Computed values

vdW-DF2 gives covellite copper(II) sulfide (P63/mmc, No. 194) an E_form of -0.3 eV atom⁻¹. Experimentally, CuS (P63/mmc) has a formation enthalpy of -53 kJ/mol, or -0.275 eV/atom (hexagonal).
B3LYP gives PrLuSe3 (Cmcm) an E_form of -2.1 eV atom⁻¹.
HSEsol gives tetragonal strontium tungstate an E_form of -2.7 eV atom⁻¹. Measurements on it find a formation enthalpy of -393 kcal/mol (298 K).
GGA-PBEsol gives B11 TiAu an E_form of -0.5 eV atom⁻¹.
PBE+D3 gives cotunnite-type stannous chloride (Pnma, No. 62) an E_form of -1.2 eV atom⁻¹. Measurements on it find a formation enthalpy of -325 kJ/mol (298 K).
PBE0 gives Heusler Co2TiSn (Fm-3m) an E_form of -0.5 eV atom⁻¹. Experimentally, Co2TiSn (Fm-3m) has a formation enthalpy of -154 kJ/mol (powder, 298 K, high-temperature direct synthesis calorimetry).
LDA predicts that Na2Ti3O7 (sodium trititanate) (P21/m, No. 11) has an E_form of -3.1 eV atom⁻¹. In experiments on Na2Ti3O7 (P21/m), the formation enthalpy is -3489.5 kJ/mol (298 K).
HSE06+D3 gives SrCd2Sb2 (P-3m1, No. 164) an E_form of -0.6 eV atom⁻¹.
optB86b-vdW gives Heusler Ni2MnIn an E_form of -0.1 eV atom⁻¹. In the lab, it shows a formation enthalpy of -97.99 kJ/mol (298 K, direct reaction calorimetry).
revTPSS predicts that cubic Laves phase LaRu2 has an E_form of 0.0 eV atom⁻¹.
PBE0 predicts that NdB4 (neodymium tetraboride) (P4/mbm, No. 127) has an E_form of -0.6 eV atom⁻¹. When it is measured, the formation enthalpy is -266 kJ/mol (give or take 0.016, at 298 K).
BLYP predicts that cubic perovskite CsCaCl3 (Pm-3m) has an E_form of -2.4 eV atom⁻¹.
PBE+D3 gives rock-salt sodium fluoride (Fm-3m, No. 225) an E_form of -2.8 eV atom⁻¹. Measurements on it find a formation enthalpy of -575.4 kJ/mol (298 K).
SCAN predicts that Pb4Ga4GeS12 (P-421c, No. 114) has an E_form of -0.7 eV atom⁻¹.
r²SCAN+D4 predicts that rock-salt lanthanum monotelluride has an E_form of -1.8 eV atom⁻¹. When LaTe (Fm-3m) is measured, the formation enthalpy is -279.2 kJ/mol, or -1.447 eV/atom (298 K, Knudsen effusion mass spectrometry).
HSE06, corrected for spin-orbit coupling predicts that K3Ta2AsSe11 (Cc, No. 9) has an E_form of -0.8 eV atom⁻¹.
r²SCAN+D4 predicts that δ-yttrium sulfide (P21/m, No. 11) has an E_form of -2.4 eV atom⁻¹. As measured, it has a formation enthalpy of -1180 kJ/mol, or -2.446 eV/atom (298 K).
r²SCAN gives CoGa3 (P42/mnm, No. 136) an E_form of -0.2 eV atom⁻¹. In the lab, CoGa3 (P42/mnm) shows a formation enthalpy of -118 kJ/mol, or -0.305 eV per atom (give or take 0.023, by high-temperature direct synthesis calorimetry).
r²SCAN+D3 gives alpha-bismuth triborate (C2, No. 5) an E_form of -2.3 eV atom⁻¹.
vdW-DF2 gives Cu2MgSiS4 (Pmn21, No. 31) an E_form of -0.8 eV atom⁻¹.
HSEsol gives Tl2BiP2S7 (C2/c, No. 15) an E_form of -0.4 eV atom⁻¹.
HSEsol gives EuBiW2O9 (Pnma, No. 62) an E_form of -2.2 eV atom⁻¹.
MS2 predicts that Zn2MoO4(SeO3) (P21, No. 4) has an E_form of -1.5 eV atom⁻¹.
optB88-vdW predicts that cadmium tin phosphide chalcopyrite has an E_form of -0.1 eV atom⁻¹. When CdSnP2 (I-42d) is measured, the formation enthalpy is -89.8 kJ/mol.
r²SCAN gives Heusler Ni2HfAl (Fm-3m) an E_form of -0.6 eV atom⁻¹. As measured, it has a formation enthalpy of -232.8 kJ/mol (high-temperature direct synthesis calorimetry).
r²SCAN+rVV10 gives Pb5S2I6 (C2/m, No. 12) an E_form of -0.7 eV atom⁻¹.
B3LYP gives SiP2O7 (Pa-3) an E_form of -2.4 eV atom⁻¹.
revPBE gives Nb5Ge3 (I4/mcm) an E_form of -0.5 eV atom⁻¹.
vdW-DF-cx predicts that GdPt (Pnma, No. 62) has an E_form of -1.2 eV atom⁻¹. In the lab, it shows a formation enthalpy of -218.6 kJ/mol, or -1.133 eV/atom (powder, direct synthesis calorimetry).
LAK gives ZrS3 (P21/m) an E_form of -1.4 eV atom⁻¹. Experimentally, it has a formation enthalpy of -619.8 kJ/mol (powder, assessed value from Chemical Thermodynamics of Zirconium).
r²SCAN gives zinc-blende ZnSe (F-43m, No. 216) an E_form of -0.8 eV atom⁻¹. In the lab, it shows a formation enthalpy of -170.5 kJ/mol (α, 298.15 K, third-law evaluation, transpiration vapour pressure).
revTPSS gives mullite-type Bi2Ga4O9 an E_form of -1.7 eV atom⁻¹.